Calculated properties

Task: estimate the r²SCAN result for Ga4 O7 Sr1 [C2/c, #15].
Answer: calculated E<sub>g</sub> 3.21 eV

Q: What does r²SCAN give for the (001) facet of As3 Ge1 Zn2 [Cc, #9] (terminated by 3 As, with Zn<sub>2</sub>Ge beneath)?
A: The WF is 4.88 eV.

Q: What does r2SCAN with HSE06 band edges give for substitutional La on the Ba site in Ba4 O10 Pt1 Ti2 [Cmce, #64] (crystallographic site 8f, atomic coordinates (0, 0.03, 0.36)) (remark: further charges may be stable)?
A: The (+1/-1) defect level above the top of the valence band is 2.65 eV and the (+1/-1) defect level below the bottom of the conduction band is 1.05 eV.

Task: estimate the r2SCAN with HSE06 band edges result for substitutional Al on the Ge site in ordered Sn<sub>0.875</sub>Ge<sub>0.125</sub>O<sub>2</sub> [Immm, #71] (remark: further charges may be stable).
Answer: number of unpaired electrons (q = 0) 1 and number of unpaired electrons (q = -1) 0.00

Task: estimate the r²SCAN result for the (010) surface of Ba2Ca(HPO4)2(H2PO4)2 [P21/c] (ending in H over O, O, PO and H).
Answer: E<sub>SS</sub> − E<sub>V</sub> (filled surface states) 0.26 eV, lowest empty surface level below the bottom of the conduction band 0.22 eV and mean in-plane tensile surface stress 0.4 N/m

Task: estimate the r2SCAN+rVV10 result for a disordered solid solution of In<sub>x</sub>Sb<sub>1−x</sub>P (x = 0.745) [F-43m, #216] (remark: The cell didn't keep the structure that is given, since its atoms moved up to 1.5 Å from their sites, so its values are those of a distorted form).
Answer: mean bond length d<sub>av</sub>(In–P) 2.57 Å and mean bond length d<sub>av</sub>(Sb–P) 2.70 Å

Q: What does HSE06 give for substitutional F on the O site paired with substitutional Nb on the Ti site in rutile TiO<sub>2</sub> [P4<sub>2</sub>/mnm, #136] (remark: sensitive to the host's soft mode)?
A: The net spin moment at charge +2 is 0 Bohr magnetons, the net spin moment at charge +1 is 1 Bohr magnetons and the net spin moment at charge 0 is 2 Bohr magnetons.

Q: What does r2SCAN with HSE06 band edges give for substitutional F on the O site in Ca2 O7 Ta2 [C2/m, #12] (on the 8j site with fractional coordinates 0.23, 0.16, 0.21)?
A: The (+1/0) defect level above the top of the valence band is 4.99 eV, the (+1/0) defect level below the bottom of the conduction band is 1.26 eV, the (0/-1) defect level above the top of the valence band is 5.43 eV and the (0/-1) defect level below the bottom of the conduction band is 0.82 eV.

Q: What does r2SCAN+rVV10 give for the (01-13) facet of Br2 Mg1 [P-3m1, #164] (Br-terminated, with Mg beneath, from the bulk band edges)?
A: The IP is 7.30 eV.

Task: estimate the r²SCAN result for the (110) facet of Mg1 O1 Sc1 Y2 [P4/mmm, #123] (terminated by half a layer of Y, with ScMgO beneath).
Answer: Δz of surface Y (positive away from the slab center) 0.02 Å

Task: estimate the HSE06 result for Br migration by the interstitial mechanism in ZnSe (zinc-blende, charge -1) (remark: this method missed its lab check).
Answer: E<sub>m</sub> (3D) 0.30 eV

Task: estimate the r²SCAN result for the (100) surface of Zn2MnPd2O8 [C2/m] (ending in Zn over 4 O, from the bulk band edges).
Answer: IP 6.72 eV

Q: What does r2SCAN+rVV10 with HSE06 band edges give for In on Cd's site in Mg2Cd3Se5 [I-4m2] (site 4e at 0 0 0.2, in the growth that favours it most)?
A: The formation energy at the VBM for charge state +1 is -1.47 eV and the formation energy at the VBM for charge state 0 is 0.75 eV.

Task: estimate the r2SCAN+rVV10 result for a small electron polaron in Mg2 Na14 Te9 [P-3, #147] (remark: no self-trapped carrier was found).
Answer: self-trapping energy 0.00 eV

Task: estimate the HSE06 result for a disordered solid solution of AgIn<sub>x</sub>Al<sub>1−x</sub>Te<sub>2</sub> (x = 0.9) [I-42d, #122].
Answer: calculated E<sub>g</sub> 1.08 eV

Q: What does r2SCAN+rVV10 give for Br1 H1 Te1 U1 [R3m, #160]?
A: The net spin moment is 0.50 μ_B/atom.

Task: estimate the HSE06 result for Mo vacancy in 2H-MoS2 [P63/mmc] (remark: v_Mo(-3) may not be converged; shallow levels aren't counted).
Answer: q<sub>min</sub> (most negative stable charge) -3 e

Experimentally, InSb (F-43m) has an electron affinity of 4.59 eV.
Task: estimate the r2SCAN+rVV10 result for the (21-30) facet of wurtzite InSb (InSb-terminated, with InSb beneath, from the bulk band edges).
Answer: electron affinity 4.49 eV

Q: What does HSE06 give for the (10-14) facet of α-NaAsF<sub>6</sub> (F-terminated, with F beneath, from the bulk band edges)?
A: The electron affinity is 3.42 eV.

Q: What does r²SCAN give for the (10-11) surface of YScO3 [P63/mmc] (ending in half a plane of Y over 2 O, from the bulk band edges)?
A: The IP is 4.86 eV.

Q: What does r2SCAN with HSE06 band edges give for Si on V's site in Sr2VN3 [C2/c] (remark: further charges may be stable)?
A: The luminescence band width at 300 K for capture of an electron by the defect with charge 0 is 0.44 eV.

Q: What does HSE06 give for As on Se's site in CoPSe [Pbca]?
A: The (0/-1) defect level above the top of the valence band is 0.01 eV and the (0/-1) defect level below the bottom of the conduction band is 1.45 eV.

Q: What does r2SCAN+U+rVV10 give for Ca1 Cl4 V1 [C2/m, #12]?
A: The saturation magnetic polarisation J<sub>s</sub> is 0.24 T.

Task: estimate the r²SCAN result for the (001) facet of As4 Cd1 Mg1 Si2 [I-4, #82] (terminated by half a layer of As, with CdSi beneath, from the bulk band edges).
Answer: IP 5.52 eV

Q: What does r²SCAN give for the (110) surface of UPd2Ga [Pnma] (ending in PdGa over UPd)?
A: The Δz of surface Ga (positive away from the slab center) is -0.01 Å and the Δz of surface Pd (positive away from the slab center) is -0.34 Å.

Q: What does r2SCAN+U give for pyroxmangite (MnSiO<sub>3</sub>) [P-1, #2]?
A: The minimum Si–O interatomic distance is 1.60 Å and the minimum Mn–O interatomic distance is 1.99 Å.

Task: estimate the r2SCAN with HSE06 band edges result for substitutional Li on the Cd site in stannite Cu<sub>2</sub>CdGeSe<sub>4</sub> [I-42m, #121] (in the growth environment that most promotes this defect).
Answer: formation energy at the VBM for charge state 0 0.63 eV and formation energy at the VBM for charge state -1 0.68 eV

Q: What does r2SCAN+rVV10 give for the (11-20) facet of Hg1 In4 P4 S1 [R3m, #160] (Hg1 In4 P4 S1-terminated, with Hg1 In4 P4 S1 beneath)?
A: The specific surface energy is 0.74 J/m².

Task: estimate the r²SCAN result for substitutional Ag on the Cd site paired with a Te monovacancy in sphalerite-type CdTe.
Answer: (+1/-1) defect level above the top of the valence band 0.98 eV

Task: estimate the r²SCAN result for the (001) facet of Co1 Pr1 Sb2 [P4/nmm, #129] (Pr-terminated, with Sb beneath).
Answer: WF 2.50 eV

Q: What does r²SCAN give for the (101) surface of Ir2NiSi [I4/mcm] (ending in Ir over NiSi)?
A: The Δz of surface Ir (positive away from the slab center) is -0.15 Å.

Q: What does r²SCAN give for the (100) facet of Ru3 V2 Zn1 [P4/mmm, #123] (terminated by half a layer of Ru, with V<sub>2</sub>Zn beneath)?
A: The Δz of surface Ru (positive away from the slab center) is -0.20 Å.